Simulation summary

PBEsol predicts that the CuInSe₂ (112̄0) surface [P3m1] (t_film = 8.1 Å) has a VBM depth below vacuum of 5.12 eV. In experiments on CuInSe2 (I-42d), the ionisation energy is 5.65 eV (single crystal, (011) face, photoelectron spectroscopy).

PBEsol predicts that LiNiOS [P3m1] has a V/N of 11.1 Å3/atom.

LDA predicts that Si₅PC₂ [Cm] (long dopant–dopant distance) has a density of states within about 0.4 eV of the Fermi energy of 0.196 states/eV per atom and a pair association energy (negative favors association) of -1.313 eV.

PBEsol predicts that C49 TiSi₂ [Cmcm] has a density of states within about 0.2 eV of the Fermi energy of 0.273 states/eV per atom.

PBE gives the NbVN₂ (112̄0) surface [P3m1] (t_film = 4.7 Å) a specific surface energy of 1.26 J m⁻².

PBEsol gives neutral V_Ta (site 2 of 2) in Hf₂Ta₃C₅ [C2/m] (30-atom host supercell) an avg. 1NN radial relaxation around the defect (+ outward, − inward) of 0.083 Å and a maximum host-atom displacement of 0.155 Å.

HSE06@PBE gives the ordered CdSe₀.₅Te₀.₅ (112̄0) surface [P3m1] (t_film = 6.7 Å) a computed minimum direct band gap of 2.431 eV.

LDA predicts that Sb substituting for Te (site 3 of 3) in W2SeTe3 [P3m1] (1 in 12) (remark: doubtful: it includes the strain energy of another functional's geometry) has a ΔE_sub of 1.09 eV.

PET-OMat-S (machine-learned potential) gives Br_S in WMoSTe₃ [P3m1] (1 out of 4) (remark: doubtful: it includes the strain energy of another functional's geometry) a ΔE_sub of 0.76 eV.

LDA predicts that MnFe₃ [P6̄m2] has a computed band gap Eg of 0.00 eV.

PBE0@PBE gives a thin (112̄0)-oriented layer of SrPbCl₄ (approx. thickness: 8 Å, orientation: {110} (parent cubic basis), substitution: Ge for outermost Pb) a VBM depth below vacuum of 7.71 eV.

PBEsol gives neutral V_Si in ZnSiO₃ [R32] (40-atom simulation cell, with respect to the elemental phases) an E_f of 11.29 eV.

PBEsol gives the (11-20) surface of CoAg [P-6m2] (4.0 Å film) a density of states within about 0.2 eV of the Fermi energy of 1.006 states/eV per atom, a near-EF spin polarization of -63.86 % and a highest spin magnetic moment among all atomic sites of 1.908 μ_B.

PBE predicts that the (101) surface of Fe2B [I4/mcm] (8.0 Å film) (remark: doubtful: it includes the strain energy of another functional's geometry) has a specific surface energy of 2.64 J m⁻².

PBE gives the (100) surface of In3P2As [I-4m2] (4.3 Å film) a VBM depth below vacuum of 5.23 eV.

LDA gives the (11-20) surface of InAlAsSb [R3m] (5.8 Å film) (remark: doubtful: the cell's symmetry or starting geometry may have kept it from a lower structure) a density of states within about 0.2 eV of the Fermi energy of 0.397 states/eV per atom.

HSE06 predicts that Ti₂Pt₂GeSi [R3m] has a computed largest energy gap near the Fermi level of 1.673 eV and a computed energy gap between occupied and unoccupied states of 1.673 eV.

BLYP gives a neutral Li interstitial in InGaAl2O6 [R3] (40-atom cell, from the pure elements) (remark: doubtful: it includes the strain energy of another functional's geometry) an E_f of 1.22 eV.

PBEsol gives Ta_W in W₂Mo [I4/mmm] (1 out of 18) a density of states within about 0.4 eV of the Fermi energy of 0.539 states/eV per atom.

PBEsol gives Ga_Co in CoNiGeSi [Pmn2₁] (doped with 25% gallium) an a of 3.456 Å, a lattice constant b of 5.193 Å, a c-axis lattice parameter of 5.687 Å, a ⟨d⟩ from the doped site to its 10 NNs of 2.603 Å and a volume change per atom of 4.410 %.

PBE predicts that ordered Si₀.₇₅Ge₀.₂₅ [P4̄m2] has a V/N of 21.2 Å3/atom.

PET-OMAD-S+D3(BJ) (machine-learned potential) gives WSSe [R3m] a heat of formation of -0.80 eV/atom.

r2SCAN predicts that neutral V_Zr (4-fold site) in HfZr₂TiO₈ [I4̄] (24-atom host supercell) has an avg. 1NN radial relaxation around the defect (+ outward, − inward) of 0.378 Å and a maximum host-atom displacement of 0.476 Å.

PBEsol gives neutral V_O in NaCuO₂ [Cmcm] (32-atom host supercell) a maximum host-atom displacement of 0.165 Å.